First-principles data

compound & space group & case & theory & remark & result & experimental value \\
\hline
YScBN3 & Imm2 & - & r²SCAN & - & conduction-band effective mass 0.43 m_e & - \\
Li2SnMn3O8 & Cc & - & PBE+U & - & cell length a 5.819 angstrom; b 10.63 angstrom; unit-cell edge length c 9.771 angstrom; cell angle beta (conventional cell) 90.10 ° & - \\
FeCoB & Fmmm & - & SCAN & - & volume per atom 9 A^3/atom & - \\
B2NAs & P-6m2 & - & rev-vdW-DF2 & - & harmonic average of the effective mass of holes over crystal directions 0.120 m_e & - \\
MnFeCo$_{3}$Ni$_{3}$ & #115 & under biaxial strain of -1% in the (001) plane & MEAM (force field) & - & volume per atom 11 A^3/atom & - \\
Sc5InN6 & Cmmm & - & GGA-PBE & - & calculated energy band gap 0.4 eV & - \\
YOs4Sb12 & Im-3 & - & PET-OMAD-S (machine-learned potential) & - & B$_{0}$ 97 GPa & - \\
HgLaTe$_{2}$ & #166 & - & DFT-LDA & - & formation enthalpy -0.8 eV per atom & - \\
ordered Zr$_{0.5}$Ti$_{0.5}$Si & #11 & under biaxial strain of -0.8% in the (001) plane & MACE-MPA-0 (machine-learned potential) & - & volume per atom 16 A^3/atom & - \\
YCd$_{4}$AsO$_{4}$ & #123 & - & SevenNet-l3i5 (machine-learned potential) & - & volume per atom 17 A^3/atom & - \\
TiMoC & #156 & -0.5% uniaxial strain parallel to [0001] & GGA-PBE & - & volume per atom 13 A^3/atom & - \\
W$_{2}$Hf$_{3}$C$_{5}$ & #119 & - & r²SCAN & - & volume per atom 14 A^3/atom & - \\
CrSSe & #10 & - & DFT-LDA & doubtful: it includes the strain energy of another functional's geometry & formation enthalpy -0.5 eV per atom & - \\
rhombohedral Bi & R-3m & +1.5% biaxial strain in the (0001) plane & GGA-PBEsol & - & lowest zone-center optical phonon frequency (negative if imaginary) 57.28 cm^-1 & - \\
Ti2PbCN2 & P3m1 & - & GGA-PBEsol & - & volumetric mass density 7.801 g/cm3; average nearest-neighbor distance ⟨d$_{NN}$⟩ 2.139 angstrom; cell length a 3.124 angstrom; unit-cell edge length c 8.639 angstrom; mean distance between the lead site and the 3 closest atoms 2.441 angstrom & - \\
zinc-blende InP & #216 & applied [110]–[001] shear of +1.2% & Vashishta (force field) & - & E(ε) − E(0) 0.421 meV/atom; shearing stress 0.445 GPa & - \\
Ti4PtPd3Si8 & Pm & +3.6% shear strain between [010] and [001] & DFT-LDA & - & electronic DOS in a window of about ±0.4 eV centered on the Fermi energy 0.490 states/eV per atom & - \\
TaVO$_{5}$ & #25 & applied [010]–[001] shear of +1.5% & DFT-LDA & - & calculated minimum direct band gap 1.183 eV & - \\
CuAlI$_{3}$Br & #8 & - & PBE+D3(BJ) & - & volume per atom 29 A^3/atom & - \\
TiCr3Al2C2 & P3m1 & -1.2% uniaxial strain along [11-20] & GGA-PBEsol & - & mean transverse strain ε$_{trans}$ 0.252 % & - \\
WO$_{3}$ & #129 & - & GGA-PBEsol & - & shear modulus (VRH average) 99.99 GPa; Hill-averaged Young's modulus 254.6 GPa; elastic stiffness c11 351.3 GPa; elastic stiffness c12 207.4 GPa; elastic stiffness c13 100.0 GPa & - \\
Al3GaAs4 & P-43m & +3% biaxial strain in the (111) plane & r²SCAN & - & conduction-band effective mass 0.15 m_e & - \\
Ba$_{2}$N & #166 & external pressure of 0.5 GPa & GGA-PBE & - & ΔV/V$_{0}$ -2.500 % & - \\
RuCo$_{2}$NiSi$_{8}$ & #8 & external pressure of 4 GPa & r²SCAN & - & volume per atom 13 A^3/atom & - \\
CaCdHg$_{6}$S$_{8}$ & #111 & - & PBE0@PBE & - & calculated energy band gap 1.7 eV & - \\
Heusler FeCo$_{2}$In & - & uniaxially strained by +2% along [111], zero transverse strain & GGA-PBE & - & ⟨v$_{F}$⟩ 5.203 10⁵ m/s; maximum spin magnetic moment on a single atom 2.879 μ_B & - \\
Ag$_{3}$In$_{3}$Sb$_{2}$ & #25 & external pressure of 4 GPa & r²SCAN & - & volume per atom 22 A^3/atom & - \\
ordered InP$_{0.75}$As$_{0.25}$ & #38 & - & PBE+D3(BJ) & - & calculated minimum direct band gap 0.233 eV & - \\
ordered AlSe$_{0.5}$S$_{0.5}$ & #156 & - & GW (G0W0@PBE) & - & calculated energy band gap 2.2 eV & - \\
rutile GeO$_{2}$ & - & - & GGA-PBEsol & - & volume per atom 9 A^3/atom & volume 9.22 Å³/atom (diffraction) \\
Ba3Zr2SnO9 & P4/mmm & at 4 GPa & GGA-PBE & - & conduction-band effective mass 0.44 m_e & - \\
BaCo$_{2}$AsPO$_{8}$ & #146 & - & GGA-PBE & - & volume per atom 13 A^3/atom & - \\